Calculated properties

Compound; Symmetry; Case; Method; Remark; Net moment [μB per atom]; experiment
FePtPdNi; P2/m; -; WC; -; 1.1; -
tetragonal BiLaO2Sm; P4/mmm; -; PBEsol; -; 1.1; -
orthorhombic Fe3Ni7PdPt; Fmmm; Fmmm ordered phase, 100% dissimilar pairs; PBEsol; -; 1.2; -
orthorhombic Ca2O4Ru; Cmce; P = 8 GPa; LDA; -; 0.1; -
cubic Al4CoIr7Mn4; P-43m; -; PBEsol; -; 1.0; -
cubic Laves phase Ni2Np; -; -; SOGGA11; doubtful: the cell isn't fully relaxed; 1.1; saturation moment per atom = 0.333 μB (cubic Laves phase (MgCu2 type), magnetization)
cubic AlMnRuZr; F-43m; +1.6% uniaxial strain parallel to [001]; PBEsol; -; 0.5; -
cubic O2V; Fm-3m; -; r²SCAN; -; 0.3; -
NiB2O4; C2/c; spins 90° spiral; HSE06; -; 0.0; -
monoclinic Ca2Cu3O6Ru; C2/m; -; HSE06; -; 0.2; -
orthorhombic CoPd2; Cmcm; AFM ↑↓↑↓; LDA; -; 0.0; -
tetragonal Cu2GeMnS4; I-42m; +2% (001) biaxial strain; sX-LDA; -; 0.6; -
trigonal S8TiVZr2; P-3m1; P = 2 GPa; r²SCAN+D3(BJ)+SOC; -; 0.1; -
MnAu2Ag6; P-1; -2% uniaxial strain along [100]; WC; -; 0.5; -
rhombohedral B2CU; R-3m; -; PBEsol+SOC; doubtful; 0.3; -
CoPt12Pd3; P4/mmm; -; PBEsol; -; 0.2; -
tetragonal CoTi8Zn3; P4/mmm; -; BEEF-vdW; -; 0.0; -
tetragonal Br2Cl4K2Mn; I4/mmm; -; PBEsol; -; 0.3; -
tetragonal Cl5MoORb2; I4mm; +1% (110) biaxial strain; LDA; -; 0.1; -
B35 FeGe; -; +2.4% uniaxial strain parallel to [11-20]; PBEsol+SOC; -; 0.6; unstrained FeGe (B20, P213): saturation moment per atom = 0.5 μB (bulk, field-saturated helimagnet)
rhombohedral GaNiO6Sc2; R3; -; optB88-vdW; -; 0.1; -
monoclinic Co4GaInY4; C2; FM state; rMS-RPBEl; -; 0.2; -
cubic Cu3Ti; Pm-3m; lattice fixed to that of TiPd3; r²SCAN+SOC; -; 0.5; -
monoclinic CuN2O8Sr2; C2/m; -; PBEsol; doubtful: two programs disagree under PBEsol; 0.1; -
L10 FeNi; -; +1.5% uniaxial strain parallel to [100]; PBEsol; not the ground state; 0.0; unstrained FeNi (alloy, Fm-3m): saturation moment per atom = 1.64 μB (magnetic induction)
cubic CoCr3; Pm-3n; +1.6% uniaxial strain parallel to [001]; HSEsol; -; 0.7; -
Sr3CdV4O12; P4/mmm; -; PBE+U; -; 0.0; -
rhombohedral AuCu3DyPd; R3m; -; GAM; -; 0.8; -
tetragonal AlMn; P4/mmm; +1.5% uniaxial strain parallel to [110]; BLYP; -; 1.1; -
tetragonal Cu3NiPt4; P4/mmm; -; r²SCAN; -; 0.2; -
Ti3AuIn2; P4/mmm; on the lattice of Sc3AuIn2; PBEsol; -; 0.2; -
monoclinic ReSSe3Sn; Pm; -; rVV10; -; 0.2; -